With PET-OMat-S (machine-learned potential), we obtain for MnPt6Ni5 (P4/mmm) (+1% biaxial strain in the (001) plane) an energy relative to the unstrained cell of 2.080 meV/atom and a mean in-plane stress, positive in tension of 2.305 GPa.
Calculations on CdSn3O4 (P4mm) with DFT-PBEsol (remark: doubtful: it includes the strain energy of another functional's geometry) yield a formation energy of -1.15 eV/atom.
With DFT-PBE, we obtain for W2MnGa12 (Cm, #8) a volume of 16.2 Å³/atom.
Calculations on Sr2GaMnO5F (Pmmm, #47) (+3% shear, axes [100] and [001]) with DFT-PBE (remark: not the ground state) yield a magnetic moment of 0.30 μB/atom.
Calculations on FeCo2 (C2/m) (+0.75% uniaxial strain along [001]) with DFT-PBEsol yield a lattice constant a of 10.78 Å, a lattice constant b of 2.471 Å, a lattice constant c of 4.964 Å, a density of 8.982 g/cm³, a mean distance to the nearest neighbour of 2.439 Å and a shortest distance from Co to its first shell of neighbours of 2.417 Å.
Calculations on BaPbHfZrO6 (Pmmm, #47) with DFT-r2SCAN yield a volume of 14.5 Å³/atom.
With DFT-r2SCAN, we obtain for strontium selenogallate (Cccm, #66) an electron effective mass of 0.37 m_e.
With DFT-PBEsol, we obtain for InAlO3 (Pm-3m) a density of states within about 0.2 eV of the Fermi level of 0.231 states/eV per atom.
With rev-vdW-DF2, we obtain for CdSn2GeO4 (Cm) (on the lattice of ZnSn2GeO4) a calculated smallest direct gap of 0.981 eV.
Calculations on rutile iron difluoride with DFT-PBEsol yield a largest spin moment on one atom of 3.487 μB. Experimentally, it has an ordered moment of 3.93 μB (rutile, single crystal, for Fe, high-energy nonresonant magnetic x-ray diffraction).
With GFN1-xTB (tight binding), we obtain for SnSiGe2 (P3m1) (+3.6% uniaxial strain along [1-100], other dimensions held) an energy relative to the unstrained cell of 8.947 meV/atom and a uniaxial stress, positive in tension of 3.104 GPa.
Calculations on MoRu2Al (Fm-3m, #225) with DFT (LDA) yield a density of states within about 0.2 eV of the Fermi level of 0.878 states/eV per atom, a mean Fermi velocity of 2.596 10⁵ m/s, a shear modulus (Hill average) of 100.3 GPa, a Young's modulus (Hill average) of 268.7 GPa, an elastic constant C11 of 379.5 GPa and an elastic constant C12 of 228.5 GPa.